DFT results

Compound	Symmetry	Case	Theory	Remark	Result	lab value
tetragonal Al2PbRb2Sn	P4mm	+6.75% shear strain between [110] and [001]	GGA-PBEsol	doubtful	density of states within about 0.2 eV of the Fermi energy 0.169 states/eV per atom	-
triclinic C31H27NO	P1	+1.2% biaxial strain in the (100) plane	DD-RSH-CAM	-	calculated E_g^dir 4.355 eV	-
orthorhombic Cd5MgSTe5	Pmm2	-	GW (G₀W₀@HSE06)	-	calculated energy band gap 2.02 eV	-
orthorhombic Mg2O4Ti	Imma	-	r2SCAN meta-GGA	-	calculated energy band gap 3.80 eV	-
rhombohedral Mg7S5Se2	R-3m	-	HSEsol	-	calculated energy band gap 2.84 eV	-
tetragonal Hf2PSiTe2	P-4m2	-	r2SCAN+rVV10	-	crystallographic density D_x 8.363 g/cm3; nearest-neighbor distance averaged over all atoms 2.742 Å; lattice parameter along the a axis 3.646 Å; lattice parameter c 10.03 Å; mean distance d_avg of the 8 nearest atoms from the Hf site 2.824 Å	-
cubic IrPt	Pm-3m	-	PET-OMAD-S (machine-learned potential)	-	energy per atom referenced to the I41/amd structure 354.0 meV/atom	-
GaAl4N2As3	I-4m2	at 12 GPa	r2SCAN meta-GGA	-	lattice parameter along the a axis 3.596 Å; lattice parameter c 23.63 Å; crystallographic density D_x 4.677 g/cm3; nearest-neighbor distance averaged over all atoms 2.095 Å; smallest first-neighbour distance of arsenic 2.303 Å; longest As bond length in the first coordination shell 2.324 Å	-
tetragonal Bi4CdGeIn2	I-42m	-	MACE-MPA-0 (machine-learned potential)	-	volume 37.6 A^3/atom	-
monoclinic Ni2Se3	P21/m	on the lattice of Ti2Se3	DFT-LDA	-	density of states within about 0.2 eV of the Fermi energy 0.847 states/eV per atom	-
monoclinic SSc6SnTe4	C2/m	-	DFT-LDA	-	volume 22.5 A^3/atom	-
cubic PdSe2	Fd-3m	-	BLYP	doubtful: the gap is so narrow that the bands may be crossed or inverted	calculated energy band gap 0.07 eV	PdSe2 (Pbca): band gap = 0.4 eV (powder, resistivity)